| formula | symmetry | measured | functional | result |
|---|---|---|---|---|
| B20 GaPd | - | - | RPBE | longitudinal sound velocity 4.36 km s⁻¹; transverse sound speed c$_{T}$ 2.25 km s⁻¹; T$_{Debye}$ 299 K |
| pyrite FeS$_{2}$ | - | longitudinal speed of sound 8.021 km/s (pyrite), transverse speed of sound 5.18 km/s (pyrite), Debye temperature 630 K (cubic, calorimetric) | PBEsol | longitudinal sound velocity 8.57 km s⁻¹; transverse sound speed c$_{T}$ 5.39 km s⁻¹; T$_{Debye}$ 754 K |
| CoPS$_{3}$ | C2/m | - | LAK | longitudinal sound velocity 4.38 km s⁻¹; transverse sound speed c$_{T}$ 2.47 km s⁻¹; T$_{Debye}$ 249 K |
| alpha-Hf | - | longitudinal speed of sound 3840 m/s (polycrystal), transverse speed of sound 2000 m/s (hcp), Debye temperature 252 K (low-temperature value) | OFR2 | longitudinal sound velocity 3.79 km s⁻¹; transverse sound speed c$_{T}$ 2.11 km s⁻¹; T$_{Debye}$ 251 K |
| rutile MnF2 | P42/mnm | longitudinal speed of sound 5.779 km/s (rutile, 300 K, Hill average of single-crystal constants, pulse ultrasonic), transverse speed of sound 2.764 km/s (rutile, 293 K, Hill average of single-crystal constants, pulse ultrasonic), Debye temperature 402.7 K (rutile, 300 K, from elastic constants, Hill average of single-crystal constants, pulse ultrasonic) | RPBE | longitudinal sound velocity 5.43 km s⁻¹; transverse sound speed c$_{T}$ 2.69 km s⁻¹; T$_{Debye}$ 363 K |
| Fe$_{4}$CaSb$_{12}$ | Im$\bar{3}$ | - | revPBE | longitudinal sound velocity 4.42 km s⁻¹; transverse sound speed c$_{T}$ 2.56 km s⁻¹; T$_{Debye}$ 293 K |
| Ti$_{2}$CS MAX phase | - | longitudinal speed of sound 8200 m/s (polycrystal), transverse speed of sound 5200 m/s (polycrystal) | r2SCAN | longitudinal sound velocity 9.00 km s⁻¹; transverse sound speed c$_{T}$ 5.49 km s⁻¹ |
| RbBi2 | Fd-3m | Debye temperature 127 K (single crystal, calorimetric, low-temperature specific heat) | PBE | longitudinal sound velocity 2.35 km s⁻¹; transverse sound speed c$_{T}$ 1.12 km s⁻¹; T$_{Debye}$ 111 K |
| Al$_{3}$Ni$_{2}$Ce | P6/mmm | - | rev-vdW-DF2 | longitudinal sound velocity 6.04 km s⁻¹; transverse sound speed c$_{T}$ 3.52 km s⁻¹; T$_{Debye}$ 460 K |
| Sn$_{2}$LiAs$_{2}$ | R$\bar{3}$m | - | PBE | longitudinal sound velocity 3.25 km s⁻¹; transverse sound speed c$_{T}$ 1.75 km s⁻¹; T$_{Debye}$ 193 K |
| AgGdGe | P$\bar{6}$2m | - | r2SCAN+D4 | longitudinal sound velocity 4.27 km s⁻¹; transverse sound speed c$_{T}$ 2.46 km s⁻¹; T$_{Debye}$ 295 K |
| C15 Zn$_{2}$Zr | Fd$\bar{3}$m | Debye temperature 340 K (single crystal, calorimetric, T^3 term of the specific heat below 7 K) | optB88-vdW | longitudinal sound velocity 5.00 km s⁻¹; transverse sound speed c$_{T}$ 2.79 km s⁻¹; T$_{Debye}$ 361 K |
| antifluorite Mg$_{2}$Ge | - | Debye temperature 488 K | RPBE | longitudinal sound velocity 5.85 km s⁻¹; transverse sound speed c$_{T}$ 3.71 km s⁻¹; T$_{Debye}$ 429 K |
| rock-salt NaF | Fm-3m | longitudinal speed of sound 5.67 km/s (298 K), transverse speed of sound 3.34 km/s (rock salt, polycrystal), Debye temperature 492 K (NaCl structure, from elastic constants, near 0 K) | revPBE+D3 | longitudinal sound velocity 5.65 km s⁻¹; transverse sound speed c$_{T}$ 3.38 km s⁻¹; T$_{Debye}$ 474 K |
| marcasite-type FeSe$_{2}$ | - | Debye temperature 366 K (calorimetric) | LAK | longitudinal sound velocity 4.36 km s⁻¹; transverse sound speed c$_{T}$ 2.51 km s⁻¹; T$_{Debye}$ 295 K |
| YGG (Ga$_{5}$Y$_{3}$O$_{12}$) | - | Debye temperature 585 K (garnet, from elastic constants) | MS2 | longitudinal sound velocity 7.02 km s⁻¹; transverse sound speed c$_{T}$ 3.84 km s⁻¹; T$_{Debye}$ 562 K |
| NaBrO3 | #198 | longitudinal speed of sound 3.954 km/s (cubic, single crystal, 298 K, Hill average of single-crystal constants, adiabatic, ultrasonic pulse), transverse speed of sound 2.235 km/s (cubic, single crystal, 298 K, Hill average of single-crystal constants, adiabatic, ultrasonic pulse), Debye temperature 247 K | LDA | longitudinal sound velocity 4.43 km s⁻¹; transverse sound speed c$_{T}$ 2.50 km s⁻¹; T$_{Debye}$ 346 K |
| chalcopyrite CdGeAs$_{2}$ | - | longitudinal speed of sound 3.78 km/s, Debye temperature 240.9 K (chalcopyrite, calorimetric, extrapolated to 0 K) | MS2 | longitudinal sound velocity 4.28 km s⁻¹; transverse sound speed c$_{T}$ 2.34 km s⁻¹; T$_{Debye}$ 264 K |
| Nb | Im-3m | longitudinal speed of sound 5.06 km/s, transverse speed of sound 2100 m/s, or 2.1 km/s (bcc), Debye temperature 275 K (compiled low-temperature limit) | optB86b-vdW | longitudinal sound velocity 4.95 km s⁻¹; transverse sound speed c$_{T}$ 1.70 km s⁻¹; T$_{Debye}$ 212 K |
| LiF | Fm-3m | longitudinal speed of sound 7.16 km/s, transverse speed of sound 4.301 km/s (rock salt, 295 K, adiabatic, Hill average from single-crystal constants, ultrasonic pulse), Debye temperature 740 K (calorimetric, specific heat) | BEEF-vdW | longitudinal sound velocity 7.04 km s⁻¹; transverse sound speed c$_{T}$ 4.26 km s⁻¹; T$_{Debye}$ 677 K |
| zinc-blende ZnS | - | longitudinal speed of sound 5.38 km/s (sphalerite), transverse speed of sound 2.56 km/s (sphalerite, mean value for mineral), Debye temperature 310 K (sphalerite) | r2SCAN+D3 | longitudinal sound velocity 5.55 km s⁻¹; transverse sound speed c$_{T}$ 2.92 km s⁻¹; T$_{Debye}$ 358 K |
| rhombohedral Sb$_{2}$Te$_{3}$ | R$\bar{3}$m | longitudinal speed of sound 2900 m/s (bulk reference value), transverse speed of sound 1.75 km/s (polycrystal, 300 K, resonant ultrasound), Debye temperature 160 K (approximate value) | BEEF-vdW | longitudinal sound velocity 2.06 km s⁻¹; transverse sound speed c$_{T}$ 1.31 km s⁻¹; T$_{Debye}$ 112 K |
| Ce3Pd3Bi4 | I-43d | - | PBEsol | longitudinal sound velocity 3.60 km s⁻¹; transverse sound speed c$_{T}$ 1.90 km s⁻¹; T$_{Debye}$ 219 K |
| rock-salt EuS | - | Debye temperature 205 K (NaCl type, diffraction, from X-ray Debye-Waller factors) | vdW-DF-cx | longitudinal sound velocity 4.29 km s⁻¹; transverse sound speed c$_{T}$ 2.60 km s⁻¹; T$_{Debye}$ 290 K |